AuCoO2 (P63/mmc, no. 194) was studied in PET-MAD-S 1.6 (machine-learned potential) (remark: without LO-TO splitting), where its ω_max(Γ) equals 696 cm⁻¹.
Within vdW-DF2, TaNi2Ag (P4/mmm, no. 123) is found to have a mean atomic volume of 15.9 Å3/atom.
Cu2CdSnSe3S (Cm, no. 8) was studied in HSE06, where its calculated VBM–CBM gap equals 0.82 eV.
lithium yttrium fluoride (P4/mmm, no. 123) was studied in LDA (remark: without LO-TO splitting), where its ω_max(Γ) equals 449 cm⁻¹. As measured, LiYF4 (I41/a) has a highest zone-centre phonon of 447 cm⁻¹ (Raman).
PtCuAl2 (I-4m2, no. 119) was studied in SevenNet-l3i5 (machine-learned potential), where its minimum optical phonon frequency ω_min at the Γ point (imaginary modes negative) equals 82.50 cm⁻¹.
Within LDA, Be4Te3O (P-43m, no. 215) is found to have a mean atomic volume of 16.9 Å3/atom.
ZnCdS2 (P-4m2, no. 115) was studied in r2SCAN+D4, where its calculated VBM–CBM gap equals 1.96 eV.
Within r2SCAN, InAlPSb (Pmm2, no. 25) ((001) plane strained biaxially by -2%) is found to have a first-shell P bond distance (max.) of 2.575 Å and an out-of-plane strain normal to (001) of 2.003 %.
Within PBEsol, Ti2PtIn (P4/mmm, no. 123) is found to have a mean atomic volume of 16.5 Å3/atom.
Zn4S2SeTe (R3m, no. 160) was studied in PBEsol (remark: without LO-TO splitting), where its ω_max(Γ) equals 258 cm⁻¹.
Within AM05, copper zinc tin sulfide (P-42c, no. 112) is found to have a mean atomic volume of 19.9 Å3/atom. When Cu2ZnSnS4 (I-4) is measured, the volume is 20.02 Å³/atom (293 K, diffraction).
Li2YSbSe4 (P2/m, no. 10) was studied in PBEsol, where its harmonic average of the effective mass of holes over crystal directions equals 0.265 m0, its isotropic shear modulus μ (Hill approximation) equals 26.66 GPa, its VRH Young's modulus equals 66.55 GPa, its largest normal-mode wavenumber at the simulation cell's Brillouin-zone center equals 257.8 cm⁻¹, its Poisson's ratio (Voigt–Reuss–Hill average) equals 0.248 and its longitudinal wave velocity of the polycrystalline aggregate equals 3.983 km/s.